DFT results

With HSE06@PBE, we obtain for chalcopyrite magnesium silicon nitride a calculated E_g of 4.79 eV. Experiment gives MgSiN2 (wurtzite-type superstructure, orthorhombic, Pna21) a band gap of 5.6 eV (powder, X-ray absorption and emission spectroscopy).

With DFT-r2SCAN, we obtain for layered hexagonal aluminum nitride (P63/mmc starting geometry) (remark: doubtful) a calculated E_g of 4.02 eV. When AlN (adamantine, P63mc) is measured, the band gap is 6.2 eV (300 K).

Calculations on Hg3CdS2Te2 in P4/mmm with rSCAN yield a calculated E_g of 0.00 eV.

With DFT-r2SCAN, we obtain for ZrVSi in P4/nmm (applied [001]–[100] shear of +1.5%) a calculated E_g of 0.00 eV.

With revPBE, we obtain for KBiTi2O6 in Fm-3m a calculated E_g of 1.45 eV. In the lab, K0.5Bi0.5TiO3 (alloy, P4mm) shows an optical gap of 3.01 eV (ceramic, direct-gap Tauc plot, UV-visible Tauc plot).

With DFT-PBEsol, we obtain for TiTaGe2 in Pmm2 (+3.6% biaxial strain in the (001) plane, other dimensions held) a calculated E_g of 0.00 eV.

With DFT-HSE06, we obtain for ScIn2YN4 in P3m1 (under biaxial strain of +3% in the (11-20) plane, other dimensions fixed) a calculated E_g of 1.56 eV.

With LAK, we obtain for HfV in P-6m2 a calculated E_g of 0.00 eV.

With r2SCAN+D3(BJ), we obtain for NbWMo2S8 in Imm2 (under biaxial strain of +1% in the (010) plane, other dimensions fixed) a calculated E_g of 0.00 eV.

With DFT (LDA), we obtain for LuCu5 in F-43m (-2% isotropic strain within the (001) plane) a calculated E_g of 0.00 eV.

Calculations on GaAlN2 in P3m1 (-1% isotropic strain within the (0001) plane) with HSE06@PBE yield a calculated E_g of 4.14 eV.

Calculations on Y2PCl3 in P4/mmm (under biaxial strain of -4.5% in the (100) plane, other dimensions fixed) with DFT-r2SCAN yield a calculated E_g of 0.00 eV.

With DFT-PBE, we obtain for Cu6SnSb in Pmm2 a calculated E_g of 0.00 eV.

With GW (G₀W₀@PBE), we obtain for ScGaN2 in R-3m (-0.5% isotropic strain within the (10-10) plane) a calculated E_g of 2.59 eV.

With PBE0@PBE, we obtain for InGaAl2Se6 in R3 (remark: doubtful: the step to a band edge, which was taken from another method's bands, may not hold here) a calculated E_g of 1.62 eV.

With DFT (LDA), we obtain for FeAg3 in Pm-3m (on the lattice of AlAg3) a calculated E_g of 0.00 eV.

Calculations on InGaAs2 in P3m1 (cell parameters taken from InGaP2) with DFT-HSE06 yield a calculated E_g of 0.87 eV. Experimentally, Ga0.5In0.5As (alloy, F-43m) has a band gap of 0.72 eV (polycrystal, 300 K, direct, n = 5e16 to 2.5e18 cm-3, photoconductivity).

With optB88-vdW, we obtain for SnPtS4 in C2/m a calculated E_g of 0.61 eV.

With DFT-PBEsol, we obtain for coesite (silicon dioxide) in C2/c (-3% isotropic strain within the (001) plane) a calculated E_g of 5.77 eV. Experiment gives unstrained SiO2 (phase not stated) a band gap of 9.0 eV (indirect).

Calculations on Bi2ScAlO6 in P4/mmm with DFT-HSE06 yield a calculated E_g of 1.84 eV.

Calculations on TaV7N8 in Fmm2 with LAK yield a calculated E_g of 0.00 eV.

Calculations on Li2TaNbO6 in Fm-3m (at 10 GPa) with DFT-r2SCAN yield a calculated E_g of 2.54 eV.

With DFT-PBEsol, we obtain for ZrTiN2 in P4/mmm (+1.2% biaxial strain in the (001) plane) a calculated E_g of 0.00 eV.

With DFT-PBEsol, we obtain for CoPt2NiGe4 in Pm (+1.6% [100] uniaxial strain, lateral dimensions fixed) a calculated E_g of 0.00 eV.